Ba2CaMgCd2N2As2 in Cm | DFT (PBEsol) | formation energy from the elements: -0.63 eV/atom
Yb3Ag2HgGe3 in Amm2, orthorhombic | SevenNet-l3i5 (machine-learned potential) | atomic volume: 22.0 Å3/atom
TiFe2Al in P4/mmm | MACE-MPA-0 (machine-learned potential) | formation energy from the elements: -0.38 eV/atom
La in I4/mmm, tetragonal | WC | atomic volume: 34.6 Å3/atom; vs experimental value: La (Fm-3m): volume 37.13 Å³/atom (diffraction)
Au4MnTe4 in I-42m, tetragonal | hybrid DFT (HSE06) | formation energy from the elements: -0.16 eV/atom
SnSc6Te10 in R-3m, +1.5% biaxial strain in the (0001) plane | HSE06+D3 | calculated energy band gap: 0.75 eV
Co2FeNi3 in P4/mmm, tetragonal | DFT (PBEsol) | net spin moment: 1.29 μB per atom
MoCoSi in F-43m, cubic | revTPSS (remark: doubtful: it includes the strain energy of another functional's geometry) | formation energy from the elements: -0.18 eV/atom
InPbGaF6 in P312, trigonal, on the lattice of InCdGaF6 | DFT (r2SCAN) | calculated energy band gap: 3.26 eV
ZrNb2Si2C5 in P3m1, trigonal | DFT-LDA | DOS within ~0.2 eV of E_F: 0.378 states/eV per atom
MoPd5 in P-62m, hexagonal | PBEsol+SOC | calculated energy band gap: 0.00 eV
Ga6PAs5 in C2, +3% uniaxial strain along [100] | GLLB-SC | reciprocal of the direction-averaged inverse hole effective mass: 0.114 m₀
Be2SnGePAs3 in P1, triclinic | hybrid DFT (HSE06) | calculated energy band gap: 1.35 eV
YGe2 in P6/mmm, hexagonal | r2SCAN-L | atomic volume: 21.7 Å3/atom
Pb2SnHf3O9 in Cmmm | LAK | calculated E_g^dir: 2.772 eV
B1 YN | DFT (PBEsol) (remark: without LO-TO splitting) | highest optical phonon frequency at Γ: 187 cm-1
NiAg2CuO4 in P2/m | PBEsol+SOC | DOS within ~0.2 eV of E_F: 0.598 states/eV per atom | highest spin magnetic moment among all atomic sites: 0.632 μ_B | max. abs. orbital moment on a single atom: 0.052 μ_B
Mg2Ni3O8 in C2/m, monoclinic | B3PW91 | calculated energy band gap: 2.84 eV
Mn2AlGa in P4/mmm, tetragonal | DFT-LDA | orbital magnetic moment of the most magnetic element: 0.041 μ_B
ScHTeSe in Cmc2_1, orthorhombic | MACE-MPA-0+D3(BJ) (machine-learned potential) (remark: doubtful: it relaxed to a cell whose proportions differ from the given one's by over 8%; without LO-TO splitting) | highest optical phonon frequency at Γ: 1826 cm-1
LaMnPdSb2 in P4/nmm, tetragonal | vdW-DF2 | net spin moment: 0.69 μB per atom
TiWAl10 in P312, trigonal | DFT (PBEsol) | atomic volume: 15.5 Å3/atom
CuInSb in I4mm, tetragonal | r2SCAN+SOC (remark: doubtful) | average v_F: 9.252 10⁵ m/s
C4H21NO6 in P2_1/m, monoclinic, at 2 GPa | HSE06+D3(BJ) (remark: doubtful) | reciprocal of the direction-averaged inverse hole effective mass: 3.762 m₀